| Crystal | Symmetry | Case | Theory | Remark | Result | experimental value |
|---|---|---|---|---|---|---|
| tetragonal Lu6N4Rh | #139 | (114) slab | r²SCAN | - | surface formation energy 1.4 J/m² | - |
| orthorhombic S3SnTl2 | #62 | - | r²SCAN+rVV10 | - | calculated band gap E_g 0.9 eV | S3SnTl2 (monoclinic, C2/m): band gap = 1.44 eV |
| orthorhombic Ag2Te3 | #43 | - | r²SCAN+rVV10 | - | mass per unit volume 7.53 g/cm³; formation energy ΔE_cp relative to the most competing phases 109 meV per atom; crystal binding energy relative to isolated atoms 2.71 eV per atom; Fermi-level density of states 0.37 per eV per atom | - |
| trigonal Ge2Pt3 | #164 | - | GGA-PBEsol | - | atomic volume 17 Å³/atom | Ge2Pt3 (Pnma): volume = 15.83 Å³/atom (diffraction) |
| LuHO | Pnma | - | DD-r²SCANH with spin-orbit coupling | - | calculated band gap E_g 4.7 eV | - |
| NdCu2BS4 | P3121 | - | r²SCAN | - | atomic volume 17 Å³/atom | - |
| TbScSe2 | R-3m | - | r²SCAN | - | atomic volume 22 Å³/atom | - |
| orthorhombic Hf3Mn | #63 | - | r²SCAN | - | atomic volume 20 Å³/atom | - |
| tetragonal BeSiN2 (beryllium silicon nitride) | #115 | - | r²SCAN, Reuss's bound at 300 K | - | bulk modulus in the Reuss approximation at T = 300 K from the r2SCAN meta-GGA 237.5 GPa | - |
| Ga3Al3O8 | Cm | - | HSE | - | HSE06 lattice thermal conductivity in the a direction at 300 K from the phonon BTE 12.80 W/m-K; κ_lat along the b axis at 300 K from the phonon Boltzmann equation in HSE06 29.96 W/m-K; κ_L along c at 300 K (HSE06, phonon BTE) 8.64 W/m-K; HSE06 BTE mean free path Λ_50 at 50% thermal conductivity accumulation at 300 K 105.4 nm; κ_L,avg (300 K, isotopically pure, BTE, HSE06) 18.30 W/m-K; Γ_4ph/Γ_total of heat-carrying modes (300 K, BTE, HSE06) 3.8 % | - |
| rhombohedral AlO2Pd | #166 | (01-12) slab | r²SCAN | - | surface formation energy 1.3 J/m² | - |
| Be3CoS4 | P-43m | temperature: 300, mass of: Co, mass: 65.4 | Boltzmann equation in r²SCAN, with Co's mass set to 65.4 | without scattering by spins | orientation-averaged phonon thermal conductivity at 300 K from the Boltzmann transport equation using r²SCAN and a modified mass for one element 51.98 W/m-K; phonon thermal conductivity κ_ph in the highest-κ direction at 300 K, from the Boltzmann equation with r2SCAN and a modified mass for one element 51.98 W/m-K; minimum over directions of the lattice thermal conductivity κ_l at 300 K from r2SCAN Boltzmann transport with mass substitution on one element 51.98 W/m-K; ratio of κ_ph along the most conductive direction to that along the least conductive at 300 K with one element assigned a different mass (Boltzmann transport, r²SCAN meta-GGA) 1.00; r2SCAN BTE isotope-pure κ_ph at T = 300 K, averaged over directions, with one element assigned a different mass 53.05 W/m-K; a-axis lattice thermal conductivity κ_lat at 300 K with mass substitution on one element (r2SCAN, phonon BTE) 51.98 W/m-K | - |
| rhombohedral N7Ti6Zr | #148 | - | r²SCAN | - | magnetic moment per atom 0.0 Bohr magnetons per atom | - |
| cubic BiKTe2 | #227 | temperature: 300 | Boltzmann equation in PET-MAD, on a structure that the potential relaxed and DFT didn't | - | MLIP-BTE ⟨κ_lat⟩ at 300 K 0.83 W/m-K; lattice contribution to the thermal conductivity at 300 K, maximum over all directions (Boltzmann transport, machine-learnt potential) 0.83 W/m-K; lowest directional lattice thermal conductivity at 300 K from the Boltzmann transport equation with a machine-learning interatomic potential 0.83 W/m-K; ratio of largest to smallest principal lattice thermal conductivity at 300 K from the phonon Boltzmann equation with a machine-learnt potential 1.00; directionally averaged lattice thermal conductivity κ_L of the isotopically pure crystal at 300 K from the phonon BTE with an ML potential 0.83 W/m-K; mean relative phonon linewidth at 300 K (BTE, machine-learning potential) 7.21 % | - |
| orthorhombic AlF3HK | #65 | - | r²SCAN+rVV10 | - | mass per unit volume 2.80 g/cm³; formation energy ΔE_cp relative to the most competing phases 21 meV per atom; crystal binding energy relative to isolated atoms 4.43 eV per atom | - |
| orthorhombic Ga4InN5 | #36 | - | r²SCAN | - | aa component of the lattice thermal conductivity tensor at 300 K (BTE with r2SCAN force constants) 53.59 W/m-K; κ_ph(300 K) parallel to b from the Peierls–Boltzmann equation at the r²SCAN level 74.53 W/m-K; lattice thermal conductivity along [001] at 300 K obtained by solving the BTE with r2SCAN force constants 83.35 W/m-K; MFP below which phonons contribute 50% of κ_lat at 300 K (r²SCAN, BTE) 395.2 nm; κ_L (avg., isotopically pure, 300 K, r2SCAN-BTE) 78.13 W/m-K; four-phonon (4ph) share of scattering among the phonons responsible for heat transport at 300 K from the Peierls–Boltzmann equation in r2SCAN 4.0 % | Ga4InN5 (alloy, P63mc): thermal conductivity = 4.7 W/(m K) (film, doped, 125 nm, along c, 295 K, time-domain thermoreflectance) |
| monoclinic BiFeO6SrTi | #7 | - | r²SCAN | - | atomic volume 12 Å³/atom | - |
| trigonal AuIn3Li2Pd2Ti3 | #156 | (01-13) slab | r²SCAN | may be polar | surface formation energy 1.4 J/m² | - |
| rhombohedral Ag3NaNiO6Pd | #161 | temperature: 600, bands: hse06, carriers: electrons, doping: 19 | r²SCAN's bands fitted to HSE06's (with spin-orbit coupling) | - | band gap used in the calculation (HSE06 with spin-orbit coupling) 1.54 eV | - |
| cubic IrLiPSc | #216 | - | r²SCAN | - | bulk modulus 143 GPa | - |
| hexagonal K3O | #193 | spin-orbit: if heavy | r²SCAN | - | lowest principal value of ρ_e-ph at 300 K from r2SCAN with any correction for spin-orbit interaction 20.57 micro-ohm cm; r2SCAN electrical resistivity anisotropy ratio (max/min, including any SOC correction) 2.37; phonon-limited resistivity at 77 K from the Ziman formula (r2SCAN, including any spin-orbit correction) 5.76 micro-ohm cm; relative increase in electron-phonon resistivity with temperature at 300 K in r²SCAN (spin-orbit correction included, if any) 0.362 % per K; Drude momentum relaxation time of electrons at 300 K in r2SCAN, with any spin-orbit coupling correction included 34.0 fs; plasma frequency (r2SCAN, with any SOC correction) 2.07 eV | - |
| Cu2SiTe3 | Cc | - | r²SCAN+rVV10 | - | aa component of the lattice thermal conductivity tensor at 300 K (BTE with r2SCAN force constants) 7.23 W/m-K; κ_ph(300 K) parallel to b from the Peierls–Boltzmann equation at the r²SCAN level 6.78 W/m-K; lattice thermal conductivity along [001] at 300 K obtained by solving the BTE with r2SCAN force constants 7.03 W/m-K; MFP below which phonons contribute 50% of κ_lat at 300 K (r²SCAN, BTE) 152.4 nm; κ_L (avg., isotopically pure, 300 K, r2SCAN-BTE) 7.10 W/m-K; four-phonon (4ph) share of scattering among the phonons responsible for heat transport at 300 K from the Peierls–Boltzmann equation in r2SCAN 13.0 % | - |
| rhombohedral CdAl2O4 (cadmium aluminate) | #148 | wavelength: 213, thickness: 1000, diameter: 30, bias: 2, gap: HSE06, bands: semilocal | HSE06, with r²SCAN's spin-orbit correction | - | calculated photodiode E_g 4.49 eV | - |
| tetragonal Ga3Ni3Sc14 | #137 | - | r²SCAN | - | bulk modulus 76 GPa | - |
| orthorhombic Cs5P3Sn | #62 | - | DD-r²SCANH with spin-orbit coupling | - | smallest vertical gap relative to the band gap E_g, both from DD-r2SCANH 0.11 eV | - |
| tetragonal Al2AsBi | #122 | - | perturbation theory (r²SCAN) | - | high-frequency dielectric constant used as input to AMSET 11.1 | - |
| orthorhombic Mn3Sn | #63 | - | r²SCAN | - | formation energy per atom 0.0 eV per atom | - |
| cubic ThB12 (thorium dodecaboride) | #225 | - | r²SCAN | - | modulus of rigidity 219 GPa; tensile modulus 502 GPa | - |
| Ho3O3(AsO4) | C2/m | - | r²SCAN | - | modulus of rigidity 53 GPa; tensile modulus 140 GPa | - |
| emplectite (BiCuS2) | - | - | HSE06+D3 | - | calculated smallest valence-to-conduction band separation at the same k-point 1.67 eV; mass per unit volume 6.69 g/cm³; formation energy ΔE_cp relative to the most competing phases 6 meV per atom | band gap = 1.65 eV (approximate value), density = 6.393 g/cm³ (emplectite, single crystal, X-ray density, X-ray diffraction) |
| orthorhombic BNi2O6Ta | #62 | temperature: 300 | Boltzmann equation in r²SCAN+U | - | r2SCAN+U average phonon linewidth-to-frequency ratio at 300 K 1.3 %; coherence fraction κ_C/κ_L at 300 K (r2SCAN+U, BTE) 3.82 % | - |
| orthorhombic Cs2Te3Ti | #63 | temperature: 600, bands: hse06, doping: 21 | Boltzmann transport at a constant relaxation time (r²SCAN's bands fitted to HSE06's, with spin-orbit coupling) | - | CRTA Seebeck coefficient α at an n-type doping level of 10²¹ cm⁻³ and 600 K -30 uV/K; electron conductivity effective mass at n = 10²¹ cm⁻³ and 600 K 1.16 m0; n-type Fermi surface complexity factor N_v*K* (10²¹ cm⁻³, 600 K) 0.3; (S²σ)_max for electron doping (CRTA, τ = 10 fs, T = 600 K) 22.1 μW/(cm K²); maximum n-type power factor along the best axis at 600 K (τ = 10 fs) 66.1 μW/(cm K²); ratio of the maximum n-type power factor along the best axis to the worst-axis power factor at the same carrier concentration and 600 K 687.4 | - |